DFT results

r2SCAN+rVV10 predicts that tetragonal Nb-In compound Nb2In5 (space group P4/mbm) (ISPIN = 1) has a formation energy of -0.1 eV/atom.
DFT-HSE06 predicts that monoclinic zinc beryllium telluride Zn3Be2Te5 (space group C2) has a magnetic moment of 0.0 μB/atom.
Our DFT code (r2SCAN) predicts that C-containing Si(001) at +1.2% strain in equilibrium with a reservoir of Sb at Δμ = −0.42 eV has a surface energy of 0.724 J/m², a clearing potential of -1.10 eV, a mean surface stress of -0.0940 N/m and a distance to a phase boundary of 0.68 eV.
DFT-r2SCAN predicts that tetragonal Ti4VHTe4 (space group I4/m) has a volume of 20 Å³/atom.
DFT-r2SCAN predicts that the (221) surface of SrPd3 (space group Pm-3m) (another cut) has a surface energy of 1.0 J/m2.
r2SCAN+rVV10 gives rhombohedral ordered Mg0.8Hg0.2Cl2 (space group R-3m) a formation energy of -1.9 eV/atom.
HSE06 defect energies in mass action gives 4H-SiC, doped with 10^17.5 cm⁻³ Al, grown at 1450 °C with anion share 1 a log10 of the holes per cm³ of 16.71, a log10 of the solubility per cm³ of 19.17 and a supersaturation of -1.10 eV.
the study of a defect (r2SCAN, against HSE06's band edges) predicts that the point defect N_O in monoclinic indium rhodium vanadium oxide InRhV2O8 (space group C2/m) has a defect's formation energy in mid-gap, under the growth that favours it of 3.20 eV, a peak energy of the acceptor's emission of 1.30 eV and a defect's classical barrier to capture of 1.12 eV.
VASP (PBEsol with hybrid band edges) gives B-doped diamond (C) grown at 1700 °C with a dopant concentration of 10^19.5 cm⁻³ (remark: in holes, at the solubility limit) a log10 of the doping limit per cm³ of 17.76.
r2SCAN+rVV10 gives monoclinic Cd(IO3)2 (space group C2/c) a formation energy of -0.6 eV/atom.
DFT-r2SCAN predicts that orthorhombic lithium neodymium oxide LiNdO2 (space group Pnma) has a density of 5.47 g/cm³ and an energy above competing phases of 27 meV/atom.
DFT-r2SCAN gives tetragonal yttrium ruthenium phosphide YRu2P2 (space group I4/mmm) a magnetic moment of 0.0 μB/atom.
DFT-HSE06 predicts that F (CN = 3) neighboring Ti in the HfO2 lattice with Δμ(O) set to −4.5 eV (remark: Fermi level 2 eV below the conduction edge) has a formation energy of -1.45 eV.
effective-mass theory with HSE06 parameters and dopant level gives InP with 9×10¹⁴ cm⁻³ Cd at +0.53% strain (remark: the next with an even envelope) a splitting to the next level of 25.7 meV.
DFT-HSE06 gives Na4(O2)(OH)2 (space group Cm) a theoretical band gap of 3.9 eV.
DFT-r2SCAN predicts that rhombohedral praseodymium indium gallium oxide Pr2InGaO6 (space group R-3) (remark: 4f moments left out) has a magnetic moment of 0.0 μB/atom.
RPBE gives a rhombohedral Ba-Rh-In compound Ba2Rh3In(10-11) slab (space group R-3m) an adsorption energy of N by RPBE of -0.12 eV.
DFT-PBE gives a tetragonal Re-Ir compound ReIr2(105) slab (space group I4/mmm) a work function of 5.0 eV.
DFT-r2SCAN gives hexagonal Y2ZnO3S (space group P63mc) a density of 4.94 g/cm³, an energy above competing phases of 65 meV/atom and a cohesive energy of 6.01 eV/atom.
In the lab, BiOCl (P4/nmm) shows a volume of 18.49 Å³/atom (293 K, diffraction). DFT-r2SCAN predicts that tetragonal BiOCl has a volume of 19 Å³/atom.
DFT-r2SCAN predicts that half-Heusler VCoSb has a formation energy of -0.2 eV/atom.
r2SCAN+rVV10 predicts that B2 TiZn (space group Pm-3m) has a magnetic moment of 0.0 μB/atom.
DFT-r2SCAN predicts that AcB2P2O2N5 (space group Pmn21) has a volume of 10 Å³/atom.
RPBE predicts that an orthorhombic Y-Ru-Al compound Y2Ru2Al(100) slab (space group Immm) (remark: on (100), nearest to Ru) has a barrier to splitting gaseous N2 in RPBE of 1.09 eV, a barrier to splitting adsorbed N2 in RPBE of 1.33 eV, a transition-state energy for splitting N2 in RPBE of 1.09 eV and an energy of N2's fragments side by side in RPBE of 0.41 eV.